Simulation summary

formula & symmetry & case & theory & remark & theoretical E$_{g}$ [eV] & observed \\
\hline
filled skutterudite Os$_{4}$CeP$_{12}$ & - & - & LDA & doubtful: the gap is so narrow that the bands may be crossed or inverted & 0.09 & optical gap = 0.3 eV (filled skutterudite, optical) \\
Sn$_{2}$TiSiO$_{8}$ & P3m1, trigonal & at 1 GPa & HSEsol & - & 4.91 & - \\
W2Mo2S7Se & Pm & -1.6% biaxial strain in the (001) plane & PBE+D3(BJ) & - & 0.84 & - \\
MoSeTe & P3m1 & +0.75% biaxial strain in the (0001) plane & PBE & - & 0.39 & - \\
HfZrV2Si4 & Pm & - & PBEsol & - & 0.00 & - \\
GaInScN$_{3}$ & P$\bar{3}$m1, trigonal & - & HSE06 & - & 2.09 & - \\
SnSi$_{2}$O$_{6}$ & C2, monoclinic & strained +1.8% in shear between [001] and [010] & PBE0@PBE & - & 5.99 & - \\
Zn$_{2}$SSe & R3m, rhombohedral & - & HSE06@PBE & - & 2.35 & - \\
CsCl-type TlBr & Pm-3m & - & WC & - & 1.85 & band gap = 2.68 eV \\
Cu$_{3}$Ba$_{2}$O$_{4}$Cl$_{2}$ & I4/mmm, tetragonal & - & PBEsol & - & 0.00 & - \\
AgBr & F-43m & - & PBE+D3(BJ) & - & 1.12 & AgBr (Fm-3m): band gap = 2.5 eV (powder, UV-vis diffuse reflectance) \\
nickel monoaluminide & R$\bar{3}$m, rhombohedral & +0.8% isotropic strain within the (0001) plane & PBE & - & 0.00 & unstrained NiAl (CsCl structure, Pm-3m): band gap = 0 eV (metallic, no gap) \\
WMoSe$_{4}$ & P$\bar{6}$m2, hexagonal & - & rev-vdW-DF2 & - & 0.85 & Mo0.5W0.5Se2 (monolayer, P63/mmc): optical gap = 1.57 eV (monolayer, 300 K, photoluminescence) \\
Cu4SnSiO8 & P2/m & - & AM05 & - & 0.00 & - \\
PbCsBrCl$_{2}$ perovskite & P4/mmm, tetragonal & (100) biaxial strain, ε$_{∥}$ = -3%, ε$_{⊥}$ = 0 & LDA & - & 0.93 & unstrained PbCsBrCl2 (alloy, Pnma): band gap = 2.88 eV \\
Zn$_{4}$Cd$_{3}$MgO$_{8}$ & P3m1, trigonal & -2% isotropic strain within the (0001) plane & PBEsol & - & 0.28 & - \\